DFT results

crystal, space group, case, method, remark, result, measured
Ti₂Rh, I4/mmm, -, PET-OMAD-S (machine-learned potential), without LO-TO splitting, highest-frequency Γ mode without LO–TO splitting 332 cm^-1, -
Ra3SrS4, Cmmm, -, DFT (LDA), -, cell volume per atom 31.9 Å³ per atom, -
In4AlGaN4Sb2, P1, -, DFT-r2SCAN, without LO-TO splitting, highest-frequency Γ mode without LO–TO splitting 712 cm^-1, -
NiAs-type MgSe, P6₃/mmc, biaxially strained by -1.5% in the (0001) plane, PET-OMAD-S+D3(BJ) (machine-learned potential), -, E_strain 4.083 meV atom⁻¹; half-trace of the in-plane stress tensor (compression negative) -2.289 GPa, -
NiAuAl2, P3m1, -, rSCAN, -, average DOS within approximately ±0.2 eV of the Fermi level 0.403 states/eV per atom; Fermi velocity averaged over the Fermi surface 6.300 10⁵ m/s, -
In₂Ga₂PSb₃, P3m1, uniaxial strain ∥ [0001]: +1.6%, DFT-r2SCAN, without LO-TO splitting, highest-frequency Γ mode without LO–TO splitting 306 cm^-1, -
SrHe₂TiF₆, Fm3̄m, -, DFT-PBEsol, without LO-TO splitting, highest-frequency Γ mode without LO–TO splitting 632 cm^-1, -
Ta₂Si, I4/mcm, uniaxial strain ∥ [100]: +2.4%, MACE-MPA-0 (machine-learned potential), -, E_strain 7.575 meV atom⁻¹; uniaxial stress (tension positive) 6.316 GPa, -
Zr₃PdZn₂, P4/mmm, -, OFR2, doubtful: it includes the strain energy of another functional's geometry, formation energy from the elements -0.38 eV/atom, -
TiIn, P2₁/m, -, MACE-MPA-0 (machine-learned potential), -, cell volume per atom 19.1 Å³ per atom, -
Ba2FeO3, Immm, -, r²SCAN+rVV10, -, average DOS within approximately ±0.4 eV of the Fermi level 0.130 states/eV per atom; DOS spin polarization near EF 19.98 %; max. atomic spin moment ms 3.461 μB, -
Ti4ZnC2S, P-6m2, -, DFT-PBEsol, -, formation energy from the elements -0.99 eV/atom, -
ScAgHfS₄, Imma, -, TASK, -, hole effective mass mh* harmonically averaged over directions 0.454 m0, -
InAl₇N₅As₂P, Pm, -, DFT-r2SCAN, -, frequency of the highest optical mode at Γ in the computed cell 721.3 cm^-1; enthalpy of mixing ΔH_mix from the Pm end members InAl₇N₅P₃ and InAl₇N₅As₃ 8.192 meV atom⁻¹, -
In6AsP2Sb3, C2/m, -, DFT-r2SCAN, -, formation energy from the elements -0.07 eV/atom, -
Ca₄PBiBrCl, P2/m, -, DFT-HSE06, doubtful: the cell and its end members may not have kept one structure, enthalpy of mixing ΔH_mix from the P2/m end members Ca₄PBiBr₂ and Ca₄PBiCl₂ 9.483 meV atom⁻¹, -
FeRuGa₆, Pmn2₁, -, r²SCAN+rVV10, -, hole effective mass mh* harmonically averaged over directions 0.815 m0; enthalpy of mixing ΔH_mix from the P42/mnm end members FeGa₃ and RuGa₃ 5.366 meV atom⁻¹, -
K₂Mg₂Si₂O₇, P3̄1m, pressurized to 1.5 GPa, SevenNet-0+D3(BJ) (machine-learned potential), -, cell volume per atom 11.3 Å³ per atom, -
AgCu₆In, P6̄m2, -, DFT-HSE06, -, formation energy from the elements 0.00 eV/atom, -
Sn₆Si₅Ge, Cm, -, DFT-PBEsol, doubtful: it relaxed to a cell whose proportions differ from the given one's by over 8%, empirically predicted hardness HV 5.632 GPa; polycrystalline longitudinal sound velocity 4.819 km s⁻¹; polycrystalline shear wave velocity 2.804 km s⁻¹; θD^el 308.8 K, -
MnFe₂In₃, Cmmm, -, r²SCAN+rVV10, -, cell volume per atom 16.8 Å³ per atom, -
ScHf₃O₂S₂, P3m1, -, DFT-PBEsol, -, second-order elastic constant C33 260.2 GPa; second-order elastic constant C44 103.7 GPa; νH 0.294; polycrystalline longitudinal sound velocity 5.326 km s⁻¹; polycrystalline shear wave velocity 2.876 km s⁻¹; θD^el 398.3 K, -
HfTiSi2S8, I-4m2, -, DFT-r2SCAN, -, computed direct band gap 1.236 eV, -
Rb₂CaThSe₄, P2/m, -, DFT-r2SCAN, -, cell volume per atom 32.6 Å³ per atom, -
NiPSe₃, C2/m, +3.6% biaxial (001) strain at constant perpendicular cell length, r²SCAN+rVV10, not the ground state; without LO-TO splitting, highest-frequency Γ mode without LO–TO splitting 506 cm^-1, -
In₂Ga₂AlAs₅, I4̄m2, -, DFT-HSE06, -, computed Eg 1.10 eV, -
SnSi₃Ge₄, P3m1, pressurized to 1.5 GPa, DFT-PBEsol, -, average DOS within approximately ±0.2 eV of the Fermi level 0.116 states/eV per atom, -
Mo₂IrNi, I4/mmm, -, DFT-r2SCAN, -, "average DOS within approximately ±0.2 eV of the Fermi level 0.840 states/eV per atom; Fermi velocity averaged over the Fermi surface 3.533 10⁵ m/s; ħω_p (directional average) 5.602 eV; ħω_p,ab 6.301 eV; c-axis unscreened plasma energy 3.841 eV; (ρλ)_avg over directions 9.060 10⁻¹⁶ Ω m²", -
Li₃NbO₄, Imm2, -, DFT-PBEsol, -, electron effective mass m* 0.70 m0, -
YAu, Cmcm, -, SevenNet-l3i5 (machine-learned potential), -, cell volume per atom 24.4 Å³ per atom, YAu (Pm-3m): volume 22.54 Å³/atom (diffraction)
Ca₄Zn₂SbAsBi₂, Cm, -, DFT-HSE06, -, computed direct band gap 0.790 eV, -
Cd3HgZn2Te6, Cm, "+3% biaxial strain in the (100) plane, other dimensions held", DFT-PBEsol, -, min. optical phonon freq. at Γ (imag. as negative) 27.78 cm^-1, -